Task: estimate the DD-r2SCANH result for Ag2InBS4 in I-4 (on the lattice of Ag2GaBS4).
Answer: computed band gap 2.72 eV

Q: What does PBE0 give for magnesium lanthanum copper phosphide (MgLaCuP₂) in P3m1?
A: The computed band gap is 1.70 eV.

Experimentally, unstrained ZnV2O6 (C2/m) has a band gap of 2.09 eV (powder, diffuse reflectance).
Q: What does HSE06 give for zinc vanadium oxide (ZnV₂O₆) in C2 (+1.5% biaxial strain in the (100) plane, other dimensions held)?
A: The computed band gap is 4.08 eV.

Task: estimate the PBEsol result for calcium cadmium antimonide (CaCd₂Sb₂) in P3̄m1 (at 8 GPa).
Answer: computed band gap 0.20 eV

Q: What does PBEsol give for SnBe₂GeP₄ in I4̄ (-1% biaxial strain in the (001) plane)?
A: The computed band gap is 0.71 eV.

Task: estimate the HSE06 result for TaNb₂W₃ intermetallic in P4/mmm.
Answer: computed band gap 0.00 eV

In experiments on CdSiP2 (chalcopyrite, I-42d) at ambient pressure, the band gap is 2.2 eV (298 K).
Task: estimate the PBE0 result for CdSiP₂ chalcopyrite (at 2 GPa).
Answer: computed band gap 2.63 eV

Task: estimate the HSE06 result for titanium indium nitride (Ti₆In₂N) in P4/mmm.
Answer: computed band gap 0.00 eV

Q: What does DD-r2SCANH give for MgRbN₃O₆ in R3?
A: The computed band gap is 7.09 eV.

Task: estimate the LDA result for V₂NiPd₅ intermetallic in I4/mmm.
Answer: computed band gap 0.00 eV

Q: What does PBEsol give for SrSiP in P4/nmm?
A: The computed band gap is 0.00 eV.

Q: What does HSE06 give for ordered Mg₀.₂Hg₀.₈O in I4/m (on the lattice of MgCd4O5)?
A: The computed band gap is 0.00 eV.

Q: What does GW (G₀W₀@PBEsol) give for AuYSSe in Cmm2?
A: The computed band gap is 0.89 eV.

Q: What does HISS give for RuCu8 in I4/mmm (at 12 GPa)?
A: The computed band gap is 0.00 eV.

Q: What does HSE06 give for MgCN₂ in P6₃/mmc?
A: The computed band gap is 4.94 eV.

In experiments on unstrained InSe (P-6m2), the band gap is 1.31 eV (4 K, near-band-edge photoluminescence peak).
Task: estimate the RS-DDH result for ε-InSe (+1.5% uniaxial strain along [11-20]).
Answer: computed band gap 1.09 eV

Task: estimate the PBEsol result for HfRhPt intermetallic in Imm2 (on the lattice of TaRhPt).
Answer: computed band gap 0.00 eV

Task: estimate the HSE06 result for cadmium mercury zinc selenide (CdHg₂Zn₂Se₅) in I4̄m2 (on the lattice of MgHg2Zn2Se5).
Answer: computed band gap 1.04 eV

Task: estimate the B1WC result for Li₃SbS₄ in I4̄2m.
Answer: computed band gap 3.35 eV

Task: estimate the DD-RSH-CAM result for ZnSeF in C2 (+1.6% biaxial strain in the (001) plane).
Answer: computed band gap 3.93 eV

Q: What does AK13 give for magnesium gallium hafnium oxide (MgGa₂HfO₆) in R3 (-2.4% uniaxial strain along [11-20])?
A: The computed band gap is 4.81 eV.

Task: estimate the HSE06 result for Na2ClBr in P4/mmm.
Answer: computed band gap 5.82 eV

Task: estimate the WC result for CuHf2Bi3 in P-4m2.
Answer: computed band gap 0.00 eV

Task: estimate the rVV10 result for β-KrF₂ (at 0.5 GPa).
Answer: computed band gap 2.17 eV